First-principles data

## orthorhombic K5RbS6 in Amm2, No. 38, neutral interstitial O, 36-atom simulation cell
PBEsol0 results
theoretical largest Eg near the Fermi energy: 3.258 eV
theoretical E_gap (HOMO-LUMO): 3.258 eV

## PbFCl-type BaFCl, neutral vacant F site, 24-atom simulation cell
DFT-PBE results
theoretical largest Eg near the Fermi energy: 4.167 eV
theoretical E_gap (HOMO-LUMO): 0.588 eV

## monoclinic ordered In0.25Ga0.25Al0.5N in Cm, No. 8, C-for-N substitution (site 1 of 8), substitution level 1/16
DFT-r2SCAN results
theoretical largest Eg near the Fermi energy: 1.308 eV
theoretical E_gap (HOMO-LUMO): 0.271 eV

## monoclinic ordered Zr0.5Ti0.5O2 in P2/c, No. 13, vanadium-for-Zr substitution, substitution level 1/6
r2SCAN+rVV10 results
theoretical largest Eg near the Fermi energy: 1.775 eV
theoretical E_gap (HOMO-LUMO): 1.143 eV
experiment: undoped Zr0.5Ti0.5O2 (alloy, Pbcn): band gap 3.65 eV (diffuse reflectance at room temperature)

## trigonal K2Sb2Al2O7 in P-3m1, No. 164, Pb-for-Sb substitution, substitution level 1/4
r2SCANh results
theoretical largest Eg near the Fermi energy: 3.051 eV
theoretical E_gap (HOMO-LUMO): 1.218 eV
total magnetic moment per cell: 1 μB
largest local spin magnetic moment μ_spin: 0.252 μB

## trigonal Mg3Zn3S5Se in P3m1, No. 156, neutral Se-on-S antisite (site 5 of 5), 36-atom simulation cell
HSE06@PBE results
theoretical largest Eg near the Fermi energy: 2.940 eV
theoretical E_gap (HOMO-LUMO): 2.940 eV

## rhombohedral Sc2CSe in R3m, No. 160
DFT-r2SCAN results
theoretical largest Eg near the Fermi energy: 0.995 eV
theoretical E_gap (HOMO-LUMO): 0.995 eV

## β-YDS in C2/m, No. 12, neutral vacant Si site, 33-atom simulation cell
HSE06@PBE results
theoretical largest Eg near the Fermi energy: 2.409 eV
theoretical E_gap (HOMO-LUMO): 2.064 eV
total magnetic moment per cell: 2 μB
largest local spin magnetic moment μ_spin: 0.595 μB

## rhombohedral ordered GaAl0.5In0.5O3 in R3, No. 146, neutral Al-on-In antisite, 40-atom simulation cell
TPSS results
theoretical largest Eg near the Fermi energy: 2.836 eV
theoretical E_gap (HOMO-LUMO): 2.836 eV

## SnSiO4 in Cmmm, Ag substituting for Si, 1 in 4
DFT-HSE06 results
theoretical largest Eg near the Fermi energy: 1.295 eV
theoretical E_gap (HOMO-LUMO): 0.545 eV
total magnetic moment per cell: 1 μB
largest local spin magnetic moment μ_spin: 0.180 μB

## tetragonal AuGaGeSe4 in I-4, No. 82, neutral Ge-on-Se antisite, 35-atom simulation cell
HSE06@PBE results
theoretical largest Eg near the Fermi energy: 0.815 eV
theoretical E_gap (HOMO-LUMO): 0.815 eV

## Cs2TeI6 in Fm-3m
HSE06@PBE results
theoretical largest Eg near the Fermi energy: 2.041 eV
theoretical E_gap (HOMO-LUMO): 2.041 eV
experiment: optical gap 1.59 eV (UV-vis reflectance)

## orthorhombic HfSn2GeO8 in Imm2, No. 44, neutral vacant O site (site 2 of 4), 36-atom simulation cell
DFT-r2SCAN results
theoretical largest Eg near the Fermi energy: 1.907 eV
theoretical E_gap (HOMO-LUMO): 1.907 eV

## GaSc5N6 in P-6m2, neutral Sc vacancy (site 3 of 3), 36-atom cell
DFT-HSE06 results
remark: doubtful: the moment doesn't fit the electron count, so bands are partly filled on this k-mesh
theoretical largest Eg near the Fermi energy: 1.496 eV
theoretical E_gap (HOMO-LUMO): 0.000 eV
total magnetic moment per cell: 2.5 μB
largest local spin magnetic moment μ_spin: 0.455 μB

## cubic ZrPtSi in F-43m, No. 216, Ge-for-Si substitution, substitution level 1/8
HSE06@PBE results
theoretical largest Eg near the Fermi energy: 1.596 eV
theoretical E_gap (HOMO-LUMO): 1.596 eV

## tetragonal lithium bromide in I4/mmm, No. 139, Se-for-Br substitution, +2% (001) epitaxial strain, dopant fraction 1/16
revPBE results
theoretical largest Eg near the Fermi energy: 4.028 eV
theoretical E_gap (HOMO-LUMO): 0.194 eV
experiment: undoped LiBr (Fm-3m): band gap 7.6 eV